First-principles data

B2 CoFe [Pm-3m, no. 221]
functional: SevenNet-l3i5 (machine-learned potential)
atomic volume: 11.5 Å³ per atom
experimental value: volume 11.66 Å³/atom (diffraction)

Li4CaCdGe2 [R-3m, no. 166], (0001) plane strained biaxially by -2%
functional: SevenNet-0 (machine-learned potential)
atomic volume: 17.6 Å³ per atom

bcc La
functional: GGA-PBE
atomic volume: 39.2 Å³ per atom
experimental value: La (Fm-3m): volume 37.13 Å³/atom (diffraction)

Al4AsP3 [P-43m, no. 215], (111) plane strained biaxially by +1.5%
functional: MACE-MPA-0 (machine-learned potential)
atomic volume: 21.7 Å³ per atom